First-principles data

compound; symmetry; case; measured; method; result
MgHgZnO3; P3m1; -; -; revPBE; elastic stiffness constant C44 22.54 GPa
trigonal TiMoN2; P-3m1; -; -; PET-OMat-S (machine-learned potential); elastic stiffness constant C44 210.7 GPa
Pb3Ge2Se5; R-3m; -; -; PET-OMat-S (machine-learned potential); elastic stiffness constant C44 42.44 GPa
tetragonal In3P2Sb; I-4m2; -; -; SevenNet-l3i5 (machine-learned potential); "elastic stiffness constant C44 27.97 GPa; Poisson's ratio ν_H in the Hill approximation 0.283; empirically estimated Vickers hardness 3.589 GPa; polycrystalline longitudinal sound velocity 3.993 km/s; v_t (polycrystal) 2.196 km/s; θ_D from the mean sound velocity 235.4 K"
trigonal Pb2SnSe3; P-3m1; -; -; DFT-PBEsol; "elastic stiffness constant C44 48.77 GPa; Poisson's ratio ν_H in the Hill approximation 0.257; polycrystalline longitudinal sound velocity 3.572 km/s; v_t (polycrystal) 2.042 km/s; θ_D from the mean sound velocity 221.4 K"
cubic Al; Fm-3m; -; C44 28.53 GPa (single crystal, 298 K), Poisson's ratio 0.35 (polycrystal, 295 K), longitudinal speed of sound 6.42 km/s (approximate), transverse speed of sound 3100 m/s, or 3.1 km/s (fcc, 293 K), Debye temperature 385 K (calorimetric, Debye fit near T = 0.3 theta); DFT-PBE; "elastic stiffness constant C44 30.73 GPa; Poisson's ratio ν_H in the Hill approximation 0.342; polycrystalline longitudinal sound velocity 6.520 km/s; v_t (polycrystal) 3.199 km/s; θ_D from the mean sound velocity 420.4 K"
rhombohedral Mg2GeSiO6; R3; -; -; rigid-ion Morse (force field); "elastic stiffness constant C44 63.83 GPa; Poisson's ratio ν_H in the Hill approximation 0.302; polycrystalline longitudinal sound velocity 8.563 km/s; v_t (polycrystal) 4.558 km/s; θ_D from the mean sound velocity 713.9 K"
tetragonal SrSbNO2; I4/mcm; -; -; MACE-MPA-0 (machine-learned potential); "elastic stiffness constant C44 92.14 GPa; Poisson's ratio ν_H in the Hill approximation 0.242; polycrystalline longitudinal sound velocity 6.329 km/s; v_t (polycrystal) 3.692 km/s; θ_D from the mean sound velocity 509.9 K"
tetragonal ordered Hf0.5Zr0.5N; P4/mmm; -; -; SevenNet-0 (machine-learned potential); "elastic stiffness constant C44 73.30 GPa; Poisson's ratio ν_H in the Hill approximation 0.337; polycrystalline longitudinal sound velocity 6.241 km/s; v_t (polycrystal) 3.093 km/s; θ_D from the mean sound velocity 451.5 K"
hexagonal Ni2Al5; P6_3/mmc; -; -; SevenNet-l3i5 (machine-learned potential); "elastic stiffness constant C44 41.61 GPa; Poisson's ratio ν_H in the Hill approximation 0.353; polycrystalline longitudinal sound velocity 6.224 km/s; v_t (polycrystal) 2.970 km/s; θ_D from the mean sound velocity 410.6 K"
hexagonal LuW6Sn6; P6/mmm; -; -; PET-OMat-S (machine-learned potential); elastic stiffness constant C44 49.06 GPa
Bi5SbSe2Te7; P3m1; -; -; PET-OMat-S+D3(BJ) (machine-learned potential); "elastic stiffness constant C44 25.21 GPa; Poisson's ratio ν_H in the Hill approximation 0.300"
tetragonal ordered Sn0.0625Si0.4375Ge0.5; P-4m2; -; -; PET-OMAD-S (machine-learned potential); "elastic stiffness constant C44 49.12 GPa; Poisson's ratio ν_H in the Hill approximation 0.261; empirically estimated Vickers hardness 6.164 GPa; polycrystalline longitudinal sound velocity 5.464 km/s; v_t (polycrystal) 3.109 km/s; θ_D from the mean sound velocity 367.0 K"
Zr2NbCN2; P-3m1; -; -; PET-OMat-S (machine-learned potential); "elastic stiffness constant C44 175.8 GPa; Poisson's ratio ν_H in the Hill approximation 0.249; polycrystalline longitudinal sound velocity 7.843 km/s; v_t (polycrystal) 4.535 km/s; θ_D from the mean sound velocity 654.0 K"
tetragonal Fe4Co3Ni; I4/mmm; -; -; PET-OMat-S (machine-learned potential); "elastic stiffness constant C44 116.6 GPa; Poisson's ratio ν_H in the Hill approximation 0.380; polycrystalline longitudinal sound velocity 5.220 km/s; v_t (polycrystal) 2.300 km/s; θ_D from the mean sound velocity 342.8 K"
trigonal RuRh2Co3; P3m1; -; -; MACE-MPA-0 (machine-learned potential); "elastic stiffness constant C44 91.58 GPa; Poisson's ratio ν_H in the Hill approximation 0.289; polycrystalline longitudinal sound velocity 6.128 km/s; v_t (polycrystal) 3.336 km/s; θ_D from the mean sound velocity 474.3 K"
tetragonal TaVC2; P4/mmm; on the lattice of TaNbC2; -; PET-OMAD-S (machine-learned potential); elastic stiffness constant C44 126.5 GPa
trigonal ordered In0.5Ga0.5As; P3m1; -; -; DFT-PBEsol; "elastic stiffness constant C44 25.91 GPa; Poisson's ratio ν_H in the Hill approximation 0.280; empirically estimated Vickers hardness 4.688 GPa; polycrystalline longitudinal sound velocity 4.316 km/s; v_t (polycrystal) 2.385 km/s; θ_D from the mean sound velocity 269.0 K"
WC-type MoC; -; -; MoC (phase not stated): Poisson's ratio 0.2038 (298 K, sample density 7.60 g/cm3, not fully dense), Debye temperature 620 K; SevenNet-0 (machine-learned potential); "elastic stiffness constant C44 149.9 GPa; Poisson's ratio ν_H in the Hill approximation 0.329; polycrystalline longitudinal sound velocity 7.914 km/s; v_t (polycrystal) 3.994 km/s; θ_D from the mean sound velocity 608.4 K"
RuRhGa2; P4/mmm; -; -; PET-OMat-S (machine-learned potential); "elastic stiffness constant C44 80.24 GPa; Poisson's ratio ν_H in the Hill approximation 0.307; polycrystalline longitudinal sound velocity 5.417 km/s; v_t (polycrystal) 2.856 km/s; θ_D from the mean sound velocity 395.4 K"
CsCl-type YAg; -; -; C44 37.2 GPa (300 K, experiment quoted from Morris et al. 2004); DFT-PBEsol; "elastic stiffness constant C44 38.44 GPa; Poisson's ratio ν_H in the Hill approximation 0.310; polycrystalline longitudinal sound velocity 4.084 km/s; v_t (polycrystal) 2.141 km/s; θ_D from the mean sound velocity 250.7 K"
ScInN2; P3m1; -; -; PET-MAD-S 1.6 (machine-learned potential); elastic stiffness constant C44 53.80 GPa
Lu6ZnPbC2; P4/mmm; -; -; PET-MAD-S 1.6 (machine-learned potential); elastic stiffness constant C44 60.58 GPa
NbCrCN; P3m1; -; -; MACE-MPA-0 (machine-learned potential); "elastic stiffness constant C44 102.4 GPa; Poisson's ratio ν_H in the Hill approximation 0.323; polycrystalline longitudinal sound velocity 7.494 km/s; v_t (polycrystal) 3.829 km/s; θ_D from the mean sound velocity 598.8 K"